DFT results

* Ni₇Co₂Mn₃ in P2/m, under biaxial strain of +1.6% in the (001) plane: MEAM (force field) volume 11.5 Å³ per atom
* GeO2 in C2/c: GGA-PBE volume 16.6 Å³ per atom; vs measured: GeO2 (P42/mnm): volume = 9.20 Å³/atom (diffraction)
* Ni₃Pd in R-3m: EAM (force field) volume 12.1 Å³ per atom
* trigonal Sc₃LaB₄O₁₂: GGA-PBEsol volume 11.1 Å³ per atom; vs measured: Sc3LaB4O12 (Cc): volume = 11.10 Å³/atom (diffraction)
* NiCo₂Pd in P2₁/m, under biaxial strain of -1% in the (100) plane: PET-OMat-S (machine-learned potential) volume 11.9 Å³ per atom
* GaIn₂Sb₃ in Imm2: WC volume 32.4 Å³ per atom
* WGeSi2O8 in C2/m, -0.5% uniaxial strain along [010]: PET-OMat-S (machine-learned potential) volume 9.5 Å³ per atom
* 8H-ZnS in P6₃mc, -1.5% [0001] uniaxial strain: SevenNet-0 (machine-learned potential) volume 20.1 Å³ per atom; vs measured: unstrained ZnS (8-layer polytype, P63mc): volume = 19.71 Å³/atom (diffraction)
* K₆Si₂O₇ in P2₁/c: r²SCAN volume 17.0 Å³ per atom; vs measured: volume = 17.05 Å³/atom (diffraction)
* WNb₃HfC₅ in R3m: GGA-PBE volume 11.2 Å³ per atom
* Sn₂CGe in Pmn2₁: DFT-LDA volume 20.4 Å³ per atom
* Zr₂NTe in Pmm2, under biaxial strain of +3% in the (100) plane: GGA-PBE volume 19.3 Å³ per atom
* Ga₂InSb₃ in I-4m2: GGA-PBEsol volume 30.5 Å³ per atom
* L12 Pt3Ag in Pm-3m: EAM (force field) volume 15.1 Å³ per atom; vs measured: volume = 14.83 Å³/atom (diffraction)
* Co₂RuSi₆ in P-3m1: r²SCAN volume 13.3 Å³ per atom
* SnAl₂SrO₆ in R32, under 12 GPa: GGA-PBEsol volume 9.8 Å³ per atom
* In2GaScN4 in I-4, +0.8% biaxial strain in the (100) plane: CHGNet 0.3.0 (machine-learned potential) volume 14.7 Å³ per atom
* LiI in Fm-3m: GGA-PBE volume 27.7 Å³ per atom; vs measured: volume = 27.00 Å³/atom (diffraction)
* CdPbS₂ in R-3m: PET-MAD-S 1.6 (machine-learned potential) volume 23.3 Å³ per atom
* GeSb₂SeTe₃ in Imm2: DFT-LDA volume 29.0 Å³ per atom
* Ga₂CaSi₂ in P4mm: GGA-PBEsol volume 23.5 Å³ per atom
* w-BN, under biaxial strain of +0.75% in the (0001) plane: GFN1-xTB (tight binding) volume 6.0 Å³ per atom; vs measured: unstrained BN (F-43m): volume = 5.91 Å³/atom (diffraction)
* ordered PtGe₀.₅Si₀.₅ in Pmma: GGA-PBE volume 15.6 Å³ per atom
* Ni₂PdPtGe₄ in Pm, -1.5% [010] uniaxial strain: PET-OMat-S (machine-learned potential) volume 15.2 Å³ per atom
* Na2ZnBr4 in Pnma, -2.25% biaxial strain in the (001) plane: GGA-PBEsol volume 28.6 Å³ per atom; vs measured: unstrained Na2ZnBr4 (Pnma): volume = 29.81 Å³/atom (diffraction)
* Ta2O5 in Pbam: PET-OMat-S (machine-learned potential) volume 18.1 Å³ per atom; vs measured: Ta2O5 (Pmmm): volume = 12.73 Å³/atom (diffraction)
* WV₂NbSi₈ in Pmmm, under 8 GPa: PET-OMat-S (machine-learned potential) volume 13.0 Å³ per atom
* Pt₅Ca in P6/mmm: GGA-PBEsol volume 17.8 Å³ per atom
* IrPtAl2 in P4/mmm: SevenNet-0 (machine-learned potential) volume 14.2 Å³ per atom
* Fe₃O₄ in Fd-3m: GGA-PBEsol (remark: not the ground state) volume 9.3 Å³ per atom; vs measured: volume = 10.51 Å³/atom (14 K, diffraction)
* cubic BiK₃, +1% [110] uniaxial strain: SevenNet-l3i5+D3(BJ) (machine-learned potential) volume 39.0 Å³ per atom; vs measured: unstrained BiK3 (P63/mmc): volume = 45.17 Å³/atom (diffraction)
* tetragonal KHF₂, +1.5% [100] uniaxial strain: MACE-MPA-0 (machine-learned potential) volume 14.5 Å³ per atom; vs measured: unstrained KHF2 (I4/mcm): volume = 13.68 Å³/atom (diffraction)